Calculated properties

ZrHfCTe in P-6m2 by DFT-LDA => density of states within about 0.2 eV of the Fermi energy 0.219 states/eV per atom
Nb6TaTi in Amm2, lattice fixed to that of TiTaW6 by r2SCAN meta-GGA => density of states within about 0.2 eV of the Fermi energy 1.342 states/eV per atom
ordered Zr0.5Hf0.5S1.5Te0.5 in P3m1 by DFT-LDA => density of states within about 0.2 eV of the Fermi energy 0.270 states/eV per atom
Cu4BP in P4/mmm, lattice fixed to that of Ni4BP by mBEEF => density of states within about 0.2 eV of the Fermi energy 0.354 states/eV per atom
MoRu5 in P-62m by optB88-vdW => density of states within about 0.2 eV of the Fermi energy 0.824 states/eV per atom
1T-MnSe2 by r2SCAN+rVV10+SOC => density of states within about 0.2 eV of the Fermi energy 0.281 states/eV per atom, largest on-site spin moment 3.435 μ_B, maximum absolute site-resolved orbital moment m_orb 0.024 μ_B; vs expt.: MnSe2 (cubic, Pa-3): ordered moment = 5 μB (for Mn, 4.2 K)
ZnNiRuY2 in Imm2, (001) plane strained biaxially by +2%, remaining dimensions unchanged by HSE06 hybrid DFT => density of states within about 0.2 eV of the Fermi energy 0.476 states/eV per atom, E(ε) − E(0) 10.56 meV/atom, ⟨σ_∥⟩ (tension positive) 4.092 GPa
FeIr2Al3 in P4/mmm by r2SCAN+SOC => density of states within about 0.2 eV of the Fermi energy 0.328 states/eV per atom, largest on-site spin moment 0.138 μ_B, maximum absolute site-resolved orbital moment m_orb 0.008 μ_B
VN2S6 in R3, ε_biax = +0.75% in the (0001) plane by SOGGA11 => density of states within about 0.2 eV of the Fermi energy 0.385 states/eV per atom
ScHf3N4 in Cmmm by DFT (PBEsol) => density of states within about 0.2 eV of the Fermi energy 0.271 states/eV per atom
ordered InP0.25Sb0.75 in P3m1 by HSE06 hybrid DFT => density of states within about 0.2 eV of the Fermi energy 0.025 states/eV per atom, Voigt–Reuss–Hill shear modulus 24.58 GPa, Hill Young's modulus E_H 62.99 GPa, C11 82.20 GPa, C12 33.67 GPa, C13 25.49 GPa
Mo2Sn3Pb in Fmm2 by HSEsol => density of states within about 0.2 eV of the Fermi energy 0.277 states/eV per atom
Ca2Mg3Zn in R-3m by DFT-LDA => density of states within about 0.2 eV of the Fermi energy 0.715 states/eV per atom
MgAgSr2 in Amm2 by r2SCAN+D3(BJ) => density of states within about 0.2 eV of the Fermi energy 0.718 states/eV per atom, average Fermi velocity 4.543 10⁵ m/s
TaV2N3 in R32, on the lattice of TaW2N3 by optB88-vdW => density of states within about 0.2 eV of the Fermi energy 0.099 states/eV per atom
PdNiB2 in Pmn21 by optB86b-vdW => density of states within about 0.2 eV of the Fermi energy 0.398 states/eV per atom
Bi2Ca in P21/m, lattice fixed to that of CaSb2 by AM05 => density of states within about 0.2 eV of the Fermi energy 0.315 states/eV per atom
ordered Hf0.5Zr0.5TiN in Pm by r2SCAN+SOC => density of states within about 0.2 eV of the Fermi energy 0.440 states/eV per atom
Hg2SrO3 in Immm by DFT (PBEsol) => density of states within about 0.2 eV of the Fermi energy 0.219 states/eV per atom
GaRh7 in Fm-3m by HSEsol => density of states within about 0.2 eV of the Fermi energy 0.822 states/eV per atom
Zn2LaP2 in I4/mmm by DFT (PBEsol) => density of states within about 0.2 eV of the Fermi energy 0.287 states/eV per atom, Voigt–Reuss–Hill shear modulus 44.14 GPa, Hill Young's modulus E_H 113.6 GPa, C11 182.2 GPa, C12 53.05 GPa, C13 47.58 GPa
NiMoTi2 in Fm-3m by AM05 => density of states within about 0.2 eV of the Fermi energy 0.521 states/eV per atom, average Fermi velocity 3.490 10⁵ m/s
SnHgSe in Cmme, ε_biax = +2% in the (001) plane by rVV10 => density of states within about 0.2 eV of the Fermi energy 0.126 states/eV per atom, ⟨σ_∥⟩ (tension positive) 1.663 GPa
VTi3Zr2O2 in Imm2 by r2SCAN meta-GGA => density of states within about 0.2 eV of the Fermi energy 0.601 states/eV per atom
Ag2KSbSe4 in I-42m by BEEF-vdW => density of states within about 0.2 eV of the Fermi energy 0.024 states/eV per atom
GaZnTiHf in I-4m2 by r2SCAN+SOC => density of states within about 0.2 eV of the Fermi energy 0.732 states/eV per atom, average Fermi velocity 3.435 10⁵ m/s
Sn2La in I41/amd by HSE06 hybrid DFT => density of states within about 0.2 eV of the Fermi energy 0.386 states/eV per atom
MnFe2Ga3 in Cmmm by MS1 => density of states within about 0.2 eV of the Fermi energy 0.405 states/eV per atom, spin polarisation of the electronic states near the Fermi level -40.38 %, largest on-site spin moment 3.035 μ_B
CaFe2As2 in P-3m1 by DFT-LDA (remark: not the ground state) => density of states within about 0.2 eV of the Fermi energy 0.861 states/eV per atom, spin polarisation of the electronic states near the Fermi level -41.41 %, largest on-site spin moment 2.279 μ_B; vs expt.: CaFe2As2 (orthorhombic low-temperature phase, Fmmm): ordered moment = 0.8 μB (single crystal, for Fe, neutron diffraction)
LiIn3 in I4/mmm by HSE06 hybrid DFT => density of states within about 0.2 eV of the Fermi energy 0.344 states/eV per atom, average Fermi velocity 12.15 10⁵ m/s
HfZr2Al in P4/mmm by HSE06 hybrid DFT => density of states within about 0.2 eV of the Fermi energy 0.684 states/eV per atom, Voigt–Reuss–Hill shear modulus 64.76 GPa, Hill Young's modulus E_H 161.1 GPa, C11 164.6 GPa, C12 72.46 GPa, C13 76.56 GPa
Sn5Mg in Cmmm by BEEF-vdW => density of states within about 0.2 eV of the Fermi energy 0.490 states/eV per atom